crystal  space group  experimental value  functional  E_form [eV atom⁻¹]
MgTi2O2(PO4)2  Fdd2, no. 43  -  r²SCAN  -2.84
RaAl2O4  P6322, no. 182  -  r²SCAN  -3.29
Ni2MnCl6  C2/m, no. 12  -  r²SCAN+U+rVV10  -1.23
BaNi3Ge2  P63/mmc, no. 194  -  r²SCAN  -0.41
RaBi6O4(PO4)4  P-1, no. 2  -  r²SCAN  -2.07
Y2Pd6P3  P-62m, no. 189  -  r²SCAN  -0.97
BaRhNpS3  P21/m, no. 11  -  r²SCAN  -1.74
ScMg3Zr3  P63/m, no. 176  -  r²SCAN  0.04
Cu4ZnGe  Cmcm, no. 63  -  r²SCAN  0.05
Na2Hg(HF2)F4  Pnnm, no. 58  -  r²SCAN  -2.06
TiRhSi2  Pnma, no. 62  -  r²SCAN  -0.76
Ti6BN3  P21/m, no. 11  -  r²SCAN  -1.36
NdCu2Ge2  I4/mmm, no. 139  -  r²SCAN  -0.59
KVPS5  C2/m, no. 12  -  r²SCAN+rVV10  -0.91
ZrMo2  P63/mmc, no. 194  ZrMo2 (Fd-3m): formation enthalpy -17.4 kJ/mol (powder, high-temperature direct synthesis calorimetry)  r²SCAN  -0.10
PuReB4  Pbam, no. 55  -  r²SCAN  -0.57